DFT results

Al3NiLa [No. 107] by r²SCAN => compression modulus 90 GPa
Ti8C2N3 [C2/m] by r²SCAN => compression modulus 192 GPa
Al3Mn4Mo2Ti3C6 [No. 63] by r²SCAN => compression modulus 159 GPa
CrTa2S2 [I4/mmm] by r²SCAN => compression modulus 71 GPa
MnGe [P63/mmc] by r²SCAN => compression modulus 93 GPa [measured: MnGe (cubic B20, P213): bulk modulus 106 GPa (powder, neutron diffraction under pressure)]
defect chalcopyrite Al2ZnSe4 by r²SCAN => compression modulus 45 GPa [measured: bulk modulus 43.7 GPa (defect chalcopyrite, second-order Birch-Murnaghan fit, high-pressure X-ray diffraction)]
NiCr2GeO6 [R3] by r²SCAN+U => compression modulus 229 GPa
Ruddlesden-Popper Ba2ZrO4 [I4/mmm] by r²SCAN => compression modulus 117 GPa
Nb2MoO6 [P2/c] by r²SCAN+U => compression modulus 187 GPa
CoAcO3 [No. 221] by r²SCAN+U => compression modulus 179 GPa
YFeRu [Imma] by r²SCAN => compression modulus 131 GPa
Fe4ZrP2 [No. 136] by r²SCAN => compression modulus 161 GPa